First-principles data

Calculations on Al4NiPt2Ru (space group Cmmm) with HISS+SOC yield a calculated band gap Eg of 0.00 eV.
Calculations on VGaF6 (space group R-3) with r²SCAN yield a formation energy of -3.09 eV per atom.
Calculations on CdMg6W3Zn2 (space group Fmmm) with HSE06 yield an atomic volume of 17.3 Å³/atom.
Calculations on Al3As3Bi2In2 (space group Imm2) with SevenNet-0 (machine-learned potential) (remark: without LO-TO splitting) yield a highest optical phonon frequency at Γ of 306 cm^-1.
Calculations on O4SnSr2 (space group P2_1/m) with PBEsol yield a lowest Γ-point phonon frequency excluding acoustic modes (imaginary reported as negative) of -69.97 cm^-1, an average high-frequency dielectric constant of 3.490 and a directionally averaged long-wavelength refractive index of 1.868.
Calculations on Cs2Sb2SeTe3 (space group P1) with MACE-MPA-0 (machine-learned potential) yield a formation energy of -0.60 eV per atom.
With r²SCAN, we obtain for CSi (space group Cm) a near-Fermi-level density of states (DOS, window half-width ≈ 0.2 eV) of 0.142 states/eV per atom.
With PET-OMAD-S (machine-learned potential), we obtain for BiScSe3 (space group P2_1/m) a lowest Γ-point phonon frequency excluding acoustic modes (imaginary reported as negative) of 36.76 cm^-1.
Calculations on BaN2SrZn (space group I4mm) with SevenNet-l3i5 (machine-learned potential) yield a bulk modulus of 50 GPa.
Calculations on Pt2SiSnTi2 (space group R3m) with PBE0 yield a calculated minimum vertical band gap of 2.413 eV.
Calculations on alpha-GeTe (1 GPa) with r²SCAN (remark: without LO-TO splitting) yield a highest optical phonon frequency at Γ of 151 cm^-1. Experimentally, GeTe (rhombohedral, R3m) at ambient pressure has a highest zone-centre phonon of 140 cm⁻¹ (A1 mode, Raman).
With GFN1-xTB (tight binding), we obtain for rhombohedral Bi2Se3 (uniaxially strained by -4.5% along [0001]) a lowest Γ-point phonon frequency excluding acoustic modes (imaginary reported as negative) of 44.08 cm^-1.
Calculations on hexagonal BaI2 with r²SCAN yield an atomic volume of 42.7 Å³/atom. As measured, BaI2 (Pnma) has a volume of 42.18 Å³/atom (diffraction).
Calculations on GeS3Se3Zr2 (space group P3m1) with rVV10 yield an atomic volume of 23.6 Å³/atom.
With vdW-DF, we obtain for Hf2ZrS6 (space group Cm) a calculated minimum vertical band gap of 1.147 eV.
With WC, we obtain for LaScP (space group I4/mmm) a calculated band gap Eg of 0.00 eV.
Calculations on CdCsF6Y (space group P312) (same cell size and shape as RbCdYF6) with PET-MAD-S 1.6 (machine-learned potential) yield a lowest Γ-point phonon frequency excluding acoustic modes (imaginary reported as negative) of 33.08 cm^-1.
Calculations on CuGePS (space group R3m) with HSEsol yield a lowest Γ-point phonon frequency excluding acoustic modes (imaginary reported as negative) of 76.70 cm^-1.
With optB86b-vdW, we obtain for δ-NW (space group P-6m2) an atomic volume of 10.2 Å³/atom. In the lab, it shows a volume of 10.23 Å³/atom (diffraction).
With r2SCAN+D3(BJ), we obtain for In3SbTe4Zn (space group P1) a formation energy of -0.42 eV per atom.
With PBEsol, we obtain for As2CaO8Sn (space group C2/m) a formation energy of -1.76 eV per atom.
With r²SCAN, we obtain for MoZn4 (space group Im-3m) a near-Fermi-level density of states (DOS, window half-width ≈ 0.2 eV) of 0.541 states/eV per atom, a spin polarization ratio near the Fermi energy of -40.40 % and a largest atomic spin magnetic moment of 1.411 Bohr magnetons.
Calculations on In4AlP4As (space group Imm2) (+1.5% biaxial strain in the (010) plane) with PBEsol yield a lowest Γ-point phonon frequency excluding acoustic modes (imaginary reported as negative) of 50.05 cm^-1.
Calculations on FrSe2Y (space group R-3m) (uniaxially strained by -1.6% along [11-20]) with r2SCAN+SOC yield an energy difference ΔE with respect to the unstrained lattice of 1.537 meV atom⁻¹ and a uniaxial stress σ (positive in tension) of -0.929 GPa.
Calculations on TeS2 (space group R-3m) (-3% biaxial strain in the (0001) plane) with HSE06+D3 yield a lattice strain perpendicular to the (0001) planes of 1.542 %.
Calculations on O6SeSnZn (space group P312) with r²SCAN yield a lowest Γ-point phonon frequency excluding acoustic modes (imaginary reported as negative) of 113.5 cm^-1, an average high-frequency dielectric constant of 4.175 and a directionally averaged long-wavelength refractive index of 2.043.
Calculations on CdCuHgMgO4 (space group Cm) with HSE06 (remark: doubtful) yield a calculated band gap Eg of 1.05 eV.
Calculations on AgAlTe2 (space group Pmn2_1) with MS1 yield a calculated band gap Eg of 0.17 eV. Measurements on AgAlTe2 (chalcopyrite, I-42d) find a band gap of 2.27 eV (300 K).
Calculations on MoSiV (space group Ima2) (same cell size and shape as TiMoSi) with PBEsol yield an e-ph coupling constant of 0.722 and an electronic MFP λe (T = 300 K) of 1.951 nm.
Calculations on Cd3Mg2Te5 (space group I-4m2) (uniaxially strained by +2.4% along [100], zero transverse strain) with optB88-vdW yield a calculated band gap Eg of 1.04 eV. Measurements on Cd0.6Mg0.4Te (alloy, F-43m) find a band gap of 2.35 eV (film, 5 K).
Calculations on AlIO6Ra (space group P312) with r²SCAN yield a lowest Γ-point phonon frequency excluding acoustic modes (imaginary reported as negative) of 79.71 cm^-1, an average high-frequency dielectric constant of 3.111, a directionally averaged long-wavelength refractive index of 1.764 and a ne − no of -0.048.
Calculations on TiMoInC (space group P63mc) with WC yield an atomic volume of 14.4 Å³/atom.